Computed values

defect chalcopyrite ZnGa2S4 (space group I-4), +0.5% strain applied along the [100] axis | DFT (r2SCAN) | volume: 20.9 Å³ per atom
cuprostibite (Cu2Sb) | rSCAN | volume: 16.2 Å³ per atom [experiment: volume 16.28 Å³/atom (diffraction)]